Calculations on CaZn2 [P6/mmm] with DFT (LDA) yield a density of states within about 0.4 eV of the Fermi energy of 0.600 states/eV per atom. With PW91, we obtain for NiCuAl2 [P4/mmm] (+3.6% (001) biaxial strain, out-of-plane dimension fixed) a density of states within about 0.2 eV of the Fermi energy of 0.267 states/eV per atom, a ⟨vF⟩ of 8.621 10⁵ m/s, an E_strain of 27.97 meV per atom and an average in-plane stress (tensile positive) of 8.869 GPa. With DFT-PBE, we obtain for zinc-blende InP [F-43m] (uniaxial [110] strain of -2%) a volume per atom of 26.2 Å³/atom. Measurements on unstrained InP (F-43m) find a volume of 25.41 Å³/atom (diffraction). With vdW-DF-cx, we obtain for YAl7N8 [P4/mmm] (pressurized to 4.5 GPa) a theoretical bandgap of 0.21 eV. With DFT-r2SCAN, we obtain for Fe5Pt2Ni3 [P2/m] a density of states within about 0.2 eV of the Fermi energy of 0.592 states/eV per atom, a near-EF spin polarization of -51.42 % and a largest local spin magnetic moment μ_spin of 2.998 Bohr magnetons. Calculations on stannite-type Cu2HgSiTe4 with MACE-MPA-0 (machine-learned potential) yield a volume per atom of 29.1 Å³/atom. With GFN1-xTB (tight binding), we obtain for PtS [P42/mmc] (+1.5% biaxial strain in the (100) plane) a min. optical phonon freq. at Γ (imag. as negative) of 74.35 cm-1. Calculations on Ta3MoO6 [R3] with SCAN (remark: doubtful: it includes the strain energy of another functional's geometry) yield a heat of formation of -2.16 eV atom⁻¹. Calculations on La2CrO6 [I-42m] (-1% (001) biaxial strain) with WC yield an E_strain of 1.203 meV per atom and an average in-plane stress (tensile positive) of -1.214 GPa. Calculations on CSi13 [R3] with DFT-PBEsol yield an orientationally averaged effective hole mass (harmonic average) of 0.302 mₑ, a Hill-averaged shear modulus GH of 68.29 GPa, an E_Hill of 168.0 GPa, a stiffness matrix element C11 of 202.5 GPa and a stiffness matrix element C12 of 57.53 GPa. With DFT-PBE, we obtain for CdSnO3 [R32] (+3% (11-20) biaxial strain) a (11-20) out-of-plane strain of -3.017 %. With DFT-PBEsol, we obtain for hexagonal close-packed Ni (+1.5% (0001) biaxial strain) a volume per atom of 10.6 Å³/atom. As measured, unstrained Ni (Fm-3m) has a volume of 10.94 Å³/atom (293 K, diffraction). Calculations on Rb2PbSnF6 [P4/mmm] with DFT-PBEsol yield an orientationally averaged effective hole mass (harmonic average) of 0.263 mₑ. Calculations on LuYTi2O6 [P4/mmm] with DFT-PBE yield a volume per atom of 11.6 Å³/atom. Calculations on GaAl2PAs2 [P3m1] ([0001] axis strained by +1.5%, remaining dimensions unchanged) with DFT (LDA) yield a CBM effective mass of 0.07 mₑ. With DFT-PBE, we obtain for Cs2Au2Br5Cl [Fmm2] a volume per atom of 36.8 Å³/atom. Calculations on Ag2Ni3P [R-3m] with PW91 yield a density of states within about 0.2 eV of the Fermi energy of 0.699 states/eV per atom. With vdW-DF-cx, we obtain for C15 CaAl2 (pressurized to 0.5 GPa) a volume per atom of 20.9 Å³/atom. Experiment gives CaAl2 (Fd-3m) at ambient pressure a volume of 21.49 Å³/atom (diffraction). With PBE+D3(BJ), we obtain for W3ReS4Se4 [P3m1] (-2% (0001) biaxial strain) a density of states within about 0.4 eV of the Fermi energy of 0.195 states/eV per atom, an E_strain of 10.99 meV per atom and an average in-plane stress (tensile positive) of -4.784 GPa. Calculations on CaFCl [P63/mmc] with DFT-r2SCAN yield a volume per atom of 18.1 Å³/atom. Experimentally, CaFCl (P4/nmm) has a volume of 17.23 Å³/atom (diffraction). Calculations on TiO2 [P3221] (-0.75% (0001) biaxial strain) with PBEsol0 yield a theoretical bandgap of 5.79 eV. Experiment gives unstrained TiO2 (anatase, I41/amd) a band gap of 3.2 eV. Calculations on CdZn2S3 [P3m1] (constrained to the CdZn2Se3 lattice) with Stillinger-Weber (force field) yield a bulk elastic modulus of 56 GPa. Calculations on face-centered cubic Au with DFT-r2SCAN yield a density of states within about 0.2 eV of the Fermi energy of 0.272 states/eV per atom, a ⟨vF⟩ of 14.16 10⁵ m/s and a melting temperature of 814.7 K. Experimentally, it has a melting point of 1337 K (CRC Handbook value). With rev-vdW-DF2, we obtain for ordered NiCl1.5Br0.5 [C2/m] (+3% (001) biaxial strain) an a-axis length of 12.46 Å, a lattice parameter b of 7.204 Å, a unit-cell edge length c of 6.019 Å, a ρ_calc of 3.939 g/cm^3, a mean NN distance of 2.437 Å and a minimum first-shell distance around Ni of 2.416 Å. Calculations on a sheet of FeCoSeTe with revPBE (remark: doubtful) yield a work function Φ of 3.74 eV. Calculations on MnCoSeTe [P3m1] (+0.5% uniaxial strain along [0001]) with PET-OMat-S (machine-learned potential) yield an E_strain of 0.086 meV per atom and a σ_uniaxial (tensile > 0) of 0.298 GPa. Calculations on Tl2NiVO4 [Imma] with PBE+U yield a heat of formation of -1.24 eV atom⁻¹. With DFT-PBE, we obtain for Ti2TaNbN4 [P2/m] a density of states within about 0.2 eV of the Fermi energy of 0.442 states/eV per atom. With PET-OMAD-S (machine-learned potential), we obtain for SiGeO4 [Cmmm] (+1.5% uniaxial strain along [001]) a volume per atom of 8.7 Å³/atom. With SevenNet-0 (machine-learned potential), we obtain for CaPbPt3O8 [R3m] (remark: without LO-TO splitting) a highest-frequency Γ mode without LO–TO splitting of 549 cm-1. With DFT-PBE, we obtain for hcp Hf [P63/mmc] a volume per atom of 22.4 Å³/atom. When it is measured, the volume is 22.35 Å³/atom (diffraction). With PBE+U, we obtain for LiCoSbO4 [Imma] a net magnetization of 0.00 μ_B/atom.